Formula & Space group & Case & Functional & Remark & Cell volume per atom [Å^3/atom] & measured \\
\hline
Mg4GeSiO8 & P3m1 & +3% biaxial strain in the (0001) plane & GGA-PBE & - & 11.6 & - \\
Y$_{2}$Sc$_{5}$N$_{7}$ & R-3m, #166 & - & r2SCAN meta-GGA & - & 12.4 & - \\
Hg$_{3}$PO$_{4}$Cl & P2$_{1}$3, #198 & - & GGA-PBEsol & - & 16.1 & volume = 15.83 Å³/atom (diffraction) \\
YAgOS & I-4m2, #119 & - & GGA-PBE & - & 18.3 & - \\
B$_{13}$P$_{2}$ & R-3m, #166 & pressurized to 8 GPa & GGA-PBEsol & - & 8.5 & - \\
BaPbSn$_{2}$O$_{6}$ & I4mm, #107 & - & revTPSS & - & 14.0 & - \\
MgMn$_{2}$O$_{4}$ (magnesium manganese(III) oxide) & Cmc2$_{1}$, #36 & - & SevenNet-l3i5 (machine-learned potential) & - & 10.1 & MgMn2O4 (I41/amd): volume = 10.88 Å³/atom (diffraction) \\
ordered Sb$_{1.5}$As$_{3.5}$Ga$_{2}$ & R3m, #160 & - & PET-MAD-S 1.6 (machine-learned potential) & doubtful: the cells may differ in a second way, such as a distortion that only some of them made, so their differences needn't come from the stated change & 24.6 & - \\
ordered GaP$_{0.5}$As$_{0.5}$ & P3m1, #156 & pressurized to 4.5 GPa & GGA-PBE & - & 21.4 & - \\
Li$_{8}$SnO$_{6}$ (octalithium stannate) & R-3, #148 & - & rigid-ion Morse (force field) & - & 8.9 & volume = 8.77 Å³/atom (diffraction) \\
cubic SrNbO$_{3}$ & - & - & GGA-PBEsol & - & 13.0 & SrNbO3 (Pnma): volume = 13.07 Å³/atom (diffraction) \\
2H-carborundum & - & - & r2SCAN meta-GGA & - & 10.4 & volume = 10.34 Å³/atom (diffraction) \\
ZrSiO4 & F-43m & - & MACE-MPA-0+D3(BJ) (machine-learned potential) & - & 24.0 & ZrSiO4 (I41/amd): volume = 10.90 Å³/atom (diffraction) \\
PbCdTe$_{2}$ & P-6m2, #187 & - & DFT-LDA & - & 38.0 & - \\
Ge3N4 & I-43d & - & PET-OMAD-S (machine-learned potential) & - & 11.3 & - \\
Ca$_{2}$TiSnO$_{6}$ & P4mm, #99 & - & MACE-MPA-0+D3(BJ) (machine-learned potential) & - & 12.6 & - \\